Simulation summary

Al1 In1 Li2 S2 Se2 [P1] / HSE06 (remark: without LO-TO splitting) / highest phonon wavenumber at q = 0 (without LO–TO splitting) 428 cm-1
rock-salt GaTe [Fm-3m], +1.5% biaxial strain in the (001) plane / HSE06 / volume 25.4 A^3/atom; vs experimental value: unstrained GaTe (C2/m): volume = 29.94 Å³/atom (diffraction)
La1 Mn1 Si3 [I4mm] / PET-OMat-S (machine-learned potential) / volume 17.6 A^3/atom
Cs2 Li1 Na1 Se2 [P-4m2] / PBEsol / electron band mass 0.25 mₑ
ScTaP2 [P4/mmm] / PBEsol / lowest zone-center optical phonon frequency (negative if imaginary) 109.9 cm-1
As1 Mo1 P1 Ta1 [Imm2] / r2SCAN-L / E_form -0.57 eV/atom
SrPb3O4 [Pm] / rVV10 / electron band mass 0.30 mₑ
BaCaS2 [R-3m], +1.6% biaxial strain in the (0001) plane, other dimensions held / HSE06 / calculated band gap 3.11 eV